## ordered W0.75Mo0.25Se2 [Pmm2, No. 25]
PBE+D3(BJ) results
remark: doubtful
average electron effective mass: 0.75 m0

## CPb9 [I-4, No. 82]
DFT (r2SCAN) results
calculated band gap: 0.0 eV

## zirconium telluride (ZrTe2), two-dimensional crystal, +1.5% biaxial strain in its plane
PET-OMAD-S (machine-learned potential) results
minimum optical phonon frequency ω_min at the Γ point (imaginary modes negative): 98.20 cm^-1

## cobalt bismuth telluride (Co3Bi2Te2) [C2/m, No. 12]
WC results
volume: 21 A^3/atom

## ordered Ge0.75Si0.25O2 [P2/m, No. 10], at 10 GPa
PET-MAD-S 1.6 (machine-learned potential) results
volume: 9 A^3/atom

## SrTiN2 [P-6m2]
DFT (PBEsol) results
enthalpy of formation: -0.5 eV per atom

## B2CS [P3m1, No. 156]
LAK results
average electron effective mass: 1.18 m0

## Co2HoBSi [Cmcm, No. 63]
DFT (PBE) results
lattice parameter along the a axis: 3.798 angstrom
lattice parameter b: 10.45 angstrom
lattice parameter c: 6.744 angstrom

## copper cobalt chromium oxide (CuCo2CrO4) [C2/m, No. 12], -1% biaxial strain in the (001) plane
DFT (PBEsol) results
lattice parameter along the a axis: 11.36 angstrom
lattice parameter b: 2.819 angstrom
lattice parameter c: 4.957 angstrom
density: 6.270 g/cm3
average nearest-neighbor distance: 1.871 angstrom
minimum first-shell coordination distance d_min of Cr: 1.869 angstrom

## barium zirconium titanium oxide (Ba2ZrTiO6) [P4/mmm, No. 123], -1.5% biaxial strain in the (110) plane
DFT (PBE) results
calculated band gap: 2.2 eV
measured: unstrained Ba2ZrTiO6 (alloy, Pm-3m): band gap = 3.3 eV (diffuse reflectance)

## lead rhenium selenide (PbReSe4) [P3m1, No. 156], at 0.5 GPa
DFT-LDA results
density of electronic states g(E) within roughly 0.2 eV on either side of the Fermi level: 0.808 states/eV per atom
spin polarization near EF: 10.91 %
largest local spin magnetic moment μ_spin: 0.602 Bohr magnetons

## manganese oxide (MnO2) [Pnnm, No. 58], +2% uniaxial strain along [001]
DFT (PBEsol) results
lattice parameter along the a axis: 4.287 angstrom
lattice parameter b: 4.407 angstrom
lattice parameter c: 2.889 angstrom
density: 5.290 g/cm3
average nearest-neighbor distance: 1.875 angstrom
minimum first-shell coordination distance d_min of O: 1.875 angstrom
measured: unstrained MnO2 (phase not stated): density = 5.02 g/cm³

## ReMoO6 [P21/m]
DFT (PBE) results
density: 5.670 g/cm3
average nearest-neighbor distance: 1.846 angstrom
lattice parameter along the a axis: 6.601 angstrom
lattice parameter b: 5.364 angstrom
lattice parameter c: 6.602 angstrom
β (conventional cell): 108.7 degrees

## beta-quartz GeO2 [P6_222, No. 180], at 8 GPa
optB88-vdW results
average electron effective mass: 0.41 m0

## ordered Si0.5Sn0.5 [Cm, No. 8], +2% biaxial strain in the (001) plane
MACE-MPA-0+D3(BJ) (machine-learned potential) results
volume: 27 A^3/atom

## ordered Hf0.5Zr0.5O2 [P-4m2, No. 115], +1.5% biaxial strain in the (001) plane, other dimensions held
DFT (PBEsol) results
average nearest-neighbor distance: 2.079 angstrom
minimum first-shell coordination distance d_min of Zr: 2.085 angstrom
longest center-to-vertex distance in the Zr coordination polyhedron: 2.085 angstrom

## lanthanum oxide (La2O3) [Pnma, No. 62]
DFT-LDA results
remark: doubtful: it includes the strain energy of another functional's geometry
energy relative to the Ia-3 phase: 57.16 meV/atom

## Y2PCl2F [Pmmm, No. 47]
PET-MAD-S 1.6 (machine-learned potential) results
minimum optical phonon frequency ω_min at the Γ point (imaginary modes negative): -205.4 cm^-1

## Fe7Co4Pt3 [P4/mmm]
DFT (PBE) results
density of electronic states g(E) within roughly 0.4 eV on either side of the Fermi level: 0.779 states/eV per atom
spin polarization near EF: -54.36 %
largest local spin magnetic moment μ_spin: 3.055 Bohr magnetons

## sodium manganese iron oxide (Na2MnFeO3) [P2_12_12_1, No. 19]
PBE+U results
enthalpy of formation: -1.7 eV per atom

## Cd2Ca2SbAsI2 [Fmm2, No. 42], +3.6% shear strain between [001] and [100]
DFT (PBE) results
strain energy: 0.683 meV/atom
shear stress component: 0.152 GPa

## ordered Si0.5Ge2.5N4 [Pm, No. 6], +1.5% biaxial strain in the (001) plane
PBEsol+D3(BJ) results
directionally averaged hole effective mass (harmonic mean): 1.295 m0

## ordered Ga0.25Al0.75N [P-4m2, No. 115], -3.6% biaxial strain in the (110) plane, other dimensions held
DFT (PBEsol) results
minimum optical phonon frequency ω_min at the Γ point (imaginary modes negative): 184.4 cm^-1

## wurtzite CdSe, +2.25% shear strain between [11-20] and [1-100]
HSEsol results
calculated band gap: 1.6 eV
measured: unstrained CdSe (hexagonal, P63mc): band gap = 1.75 eV

## cesium iron oxide (CsFe2O3) [C2/m, No. 12]
PBE+U results
volume: 19 A^3/atom

## lead yttrium zirconium oxide (PbY2ZrO6) [R32, No. 155]
DFT (PBE) results
directionally averaged hole effective mass (harmonic mean): 2.722 m0

## ZrLi2TeO6 [R3, No. 146]
DFT (PBEsol) results
remark: doubtful
directionally averaged hole effective mass (harmonic mean): 2.568 m0

## diamond cubic Si [Fd-3m]
GW (G0W0@PBEsol) results
calculated minimum vertical band gap: 3.173 eV
measured: smallest direct gap = 3.3 eV (diamond, 300 K)

## Ge11Si [Cm, No. 8], +1% biaxial strain in the (010) plane, other dimensions held
GFN1-xTB (tight binding) results
strain energy: 2.416 meV/atom
avg. in-plane stress (+ = tension): 1.550 GPa

## ordered TiGa0.5Al0.5 [Pmm2, No. 25], +3% uniaxial strain along [100]
DFT-LDA results
mean transverse normal strain: -0.853 %

## Co-Sn compound CoSn2 [I4/mcm, No. 140], +3% biaxial strain in the (001) plane
DFT (PBEsol) results
density of electronic states g(E) within roughly 0.2 eV on either side of the Fermi level: 0.514 states/eV per atom
strain energy: 23.14 meV/atom
avg. in-plane stress (+ = tension): 6.658 GPa

## GeSi2 [Imma, No. 74], at 6 GPa
DFT-LDA results
volume: 19 A^3/atom